First-principles data

HSE predicts that tetragonal CdHgSe2 in #115 has a calculated lowest direct bandgap of 0.681 eV.

GGA-PBEsol gives a sheet of W2MoS3Se3 a calculated lowest direct bandgap of 1.737 eV.

DFT-LDA predicts that h-BN in #194 (-2% uniaxial deformation along [1-100]) (remark: doubtful: the cell may not be fully relaxed) has a calculated lowest direct bandgap of 3.462 eV. Measurements on BN (hexagonal (h-BN), P63/mmc) find a smallest direct gap of 6.45 eV (film, doped, 300 K, photocurrent excitation spectroscopy).

r²SCAN predicts that KO4Cl in F-43m (at 4.5 GPa) has a calculated lowest direct bandgap of 6.279 eV. As measured, KO4Cl (Pnma) at ambient pressure has a band gap of 6.0 eV (approximate value).

GW (G0W0 from PBEsol) predicts that monoclinic SnGe3O8 in #3 has a calculated lowest direct bandgap of 3.389 eV.

GGA-PBE predicts that tetragonal KLaSn2O6 in #123 (+2% uniaxial deformation along [001]) has a calculated lowest direct bandgap of 1.891 eV.

DFT-LDA gives Al3InN4 in Cm (+0.75% uniaxial strain along [010]) a calculated lowest direct bandgap of 2.279 eV.

HSE06@PBE predicts that ferroelectric orthorhombic ZrO2 has a calculated lowest direct bandgap of 6.038 eV. As measured, ZrO2 (monoclinic, P21/c) has a smallest direct gap of 5.3 eV (electron energy loss spectroscopy).

DFT-LDA predicts that PbHfO2S in P4/mmm (at 9 GPa) has a calculated lowest direct bandgap of 1.270 eV.

HSE06@PBE predicts that orthorhombic In2O3 in #60 has a calculated lowest direct bandgap of 2.217 eV. Measurements on In2O3 (cubic bixbyite, Ia-3) find a band gap of 2.7 eV (single crystal, photoemission).

GW (G0W0 from PBE) predicts that rhombohedral LaOF in #166 has a calculated lowest direct bandgap of 7.037 eV.

r²SCAN gives monoclinic Ti2SnO6 in #5 (+2% equibiaxial strain in (001), other strain components zero) a calculated lowest direct bandgap of 4.169 eV.

r2SCAN+D3(BJ) predicts that ZnO in P42/mnm has a calculated lowest direct bandgap of 1.230 eV. In experiments on ZnO (P63mc), the band gap is 3.37 eV (300 K).

HSE06@PBE predicts that monoclinic In2GeSiO7 in #8 has a calculated lowest direct bandgap of 4.267 eV.

HSE predicts that cubic SrTiO3 (+4.5% equibiaxial strain in (001), other strain components zero) has a calculated lowest direct bandgap of 3.478 eV. Measurements on unstrained SrTiO3 (cubic perovskite, Pm-3m) find a smallest direct gap of 3.75 eV (Γ-Γ).

GGA-PBE predicts that monoclinic Y2Si2O7 in #11 (uniaxial strain ∥ [100]: +2%, transverse dimensions constant) has a calculated lowest direct bandgap of 5.472 eV.

GW (G0W0 from PBE) predicts that tetragonal AgI in P4/nmm (+3% biaxial strain in the (001) plane) has a calculated lowest direct bandgap of 2.160 eV. Measurements on unstrained AgI (wurtzite, P63mc) find a band gap of 2.8 eV (300 K).

GFN1-xTB (tight binding) predicts that rhombohedral Ge9Si in #160 ((0001) biaxial strain, ε = -1.5%) (remark: doubtful: the gap is so narrow that the bands may be crossed or inverted) has a calculated lowest direct bandgap of 0.049 eV.

HSE gives monoclinic SnGe3Se3Te in #6 ((001) biaxial strain, ε = -1.5%) a calculated lowest direct bandgap of 0.945 eV.

DFT-LDA gives tetragonal AlSiGeTaO8 in #119 ((001) biaxial strain, ε = +1%) a calculated lowest direct bandgap of 4.063 eV.

HSE03 predicts that wurtzite SiGe has a calculated lowest direct bandgap of 0.871 eV.

PBE0 predicts that rhombohedral MgS2 in #166 (relaxed from C2/m) has a calculated lowest direct bandgap of 2.866 eV and an energy relative to the R-3m phase of 0.00 meV atom⁻¹.

DFT-LDA predicts that tetragonal PbZrO3 in #99 has a calculated lowest direct bandgap of 2.575 eV.

r2SCAN+rVV10 gives Al8Se5S3 in Pm a calculated lowest direct bandgap of 1.470 eV.